Simulation summary

Crystal	Symmetry	Method	Result	expt.
LiAlF₄	Cccm	DD-r²SCANH	lowest direct band-to-band transition energy minus band gap in DD-r2SCANH 0.00 eV	-
Ti₂SnS₅	C2/m	HSE	computed band-gap energy 0.86 eV	-
LaAcCl6	P-6	r²SCAN+rVV10	volume per atom 27.5 A^3/atom	-
Ba₂Mn₃As₄	Ibam	HSE	computed band-gap energy 0.00 eV	-
TbRuB₂	Pnma	GGA-PBE	K0 183 GPa	-
NaMg₃InTe₅	P2₁	r²SCAN+rVV10	volume per atom 35.0 A^3/atom	-
K₂NbBr₄F₂	C2/m	r²SCAN+rVV10	volume per atom 26.8 A^3/atom	-
LuMgRuBi	F-43m	r²SCAN	computed band-gap energy 0.00 eV	-
EuIr₂Si₂	I4/mmm	r²SCAN	computed band-gap energy 0.00 eV	band gap 0 eV (a metal, no gap)
Ca₂Fe₃As₄	Ibam	r²SCAN	crystal density 5.19 g/cc; cohesion energy 3.90 eV/atom; N(EF) 0.22 per eV per atom	-
Ruddlesden-Popper Ba₂SnO₄	-	GGA-PBE	magnetic moment per atom 0.00 Bohr magnetons per atom	-
Hf₂ZrAlN	Cmcm	r²SCAN	crystal density 9.62 g/cc; decomposition energy (negative if stable) 1 meV per atom; cohesion energy 6.42 eV/atom; N(EF) 0.47 per eV per atom	-
AgO₂	R3̄m	a test of r²SCAN's magnetic order (no splitting calculated)	HSE06-calculated average altermagnetic (AM) splitting of opposite-spin bands 0.000 eV	-
KCuTe	P6₃/mmc	DD-r²SCANH with spin-orbit coupling	lowest direct band-to-band transition energy minus band gap in DD-r2SCANH 0.00 eV	-
La2SnCl2	P-3m1	GGA-PBE	magnetic moment per atom 0.00 Bohr magnetons per atom	-
LiCuAl₂Se₄	Pc	a fit to the RPA's screening (on r²SCAN's bands)	inverse screening length 1.19 Å⁻¹	-